First-principles data

In the lab, LaPd3B (Pm-3m) shows a = 4.229 Å (diffraction).
Q: What does r2SCAN give for LaPd3B [Pm-3m]?
A: The lattice parameter a is 4.392 Å, the crystal density is 9.191 g/cm^3, the average nearest-neighbor distance is 2.378 Å, the shortest Pd–X distance (X in the first shell) is 2.196 Å and the largest Pd–ligand distance in the first coordination shell is 2.196 Å.

Experimentally, unstrained GaSe (phase not stated) has a density of 5 g/cm³. Experimentally, unstrained GaSe (δ, P63mc) has a = 3.755, c = 31.99 Å (single crystal, X-ray diffraction).
Q: What does PBE+D3(BJ) give for δ-GaSe [P63mc] ((0001)-plane biaxial strain: +1.5%)?
A: The lattice parameter a is 3.836 Å, the c is 31.53 Å, the crystal density is 4.917 g/cm^3, the average nearest-neighbor distance is 2.476 Å, the shortest Ga–X distance (X in the first shell) is 2.453 Å and the largest Ga–ligand distance in the first coordination shell is 2.499 Å.

Task: estimate the PBEsol result for a sheet of ordered In0.5Ga0.5S.
Answer: lattice parameter a 3.701 Å, average nearest-neighbor distance 2.433 Å and thickness t measured between outermost atomic centres 4.925 Å

Task: estimate the PBE+U result for cubic GdAl12Pb16 [I-43m].
Answer: lattice parameter a 11.52 Å

Q: What does PBEsol give for cubic Sc2Zr2O7 [Fd-3m]?
A: The lattice parameter a is 10.15 Å, the crystal density is 4.887 g/cm^3 and the average nearest-neighbor distance is 2.097 Å.

Task: estimate the r2SCAN result for monoclinic In5PAs3Sb [Cm].
Answer: lattice parameter a 14.43 Å, length of lattice vector b 4.357 Å, c 10.66 Å, crystal density 5.420 g/cm^3, average nearest-neighbor distance 2.631 Å and conventional-cell β 119.5 °

As measured, MnO2 (P42/mnm) has a = 4.38, c = 2.85 Å (pyrolusite, powder, XRD) and a density of 5 g/cm³ (pyrolusite).
Q: What does PBEsol give for beta-MnO2 [P42/mnm]?
A: The lattice parameter a is 4.389 Å, the c is 2.846 Å, the crystal density is 5.267 g/cm^3, the average nearest-neighbor distance is 1.874 Å, the shortest Mn–X distance (X in the first shell) is 1.874 Å and the largest Mn–ligand distance in the first coordination shell is 1.884 Å.

Task: estimate the PBEsol result for cubic Co5O8 [F-43m].
Answer: lattice parameter a 7.958 Å, crystal density 5.570 g/cm^3 and average nearest-neighbor distance 1.864 Å

Task: estimate the PBEsol result for hexagonal Ba2CuTe3 [P-6].
Answer: lattice parameter a 7.903 Å, c 5.222 Å, crystal density 4.239 g/cm^3 and average nearest-neighbor distance 2.778 Å

In experiments on LiGaO2 (orthorhombic wurtzite-like, Pna21), a = 5.402, b = 6.372, c = 5.007 Å (300 K, Pna21 setting, on the paper's own axes). In experiments on unstrained LiGaO2 (orthorhombic, class 2mm, Pna21), the density is 4.19 g/cm³.
Q: What does PBEsol give for orthorhombic LiGaO2 [Pna21] (-1.5% uniaxial strain parallel to [010])?
A: The lattice parameter a is 5.429 Å, the length of lattice vector b is 6.274 Å, the c is 5.033 Å, the crystal density is 4.210 g/cm^3, the average nearest-neighbor distance is 1.875 Å and the shortest O–X distance (X in the first shell) is 1.849 Å.

Task: estimate the PBE result for Mg2SnSiN4 [I-4] (+0.8% uniaxial strain along [001]).
Answer: lattice parameter a 4.728 Å, c 8.959 Å, crystal density 4.170 g/cm^3, average nearest-neighbor distance 1.899 Å, shortest Mg–X distance (X in the first shell) 2.091 Å and largest Mg–ligand distance in the first coordination shell 2.132 Å

Q: What does PBE give for orthorhombic ScFeRh [Imma]?
A: The lattice parameter a is 4.823 Å, the length of lattice vector b is 5.386 Å, the c is 7.146 Å, the crystal density is 7.289 g/cm^3, the average nearest-neighbor distance is 2.614 Å and the shortest Fe–X distance (X in the first shell) is 2.411 Å.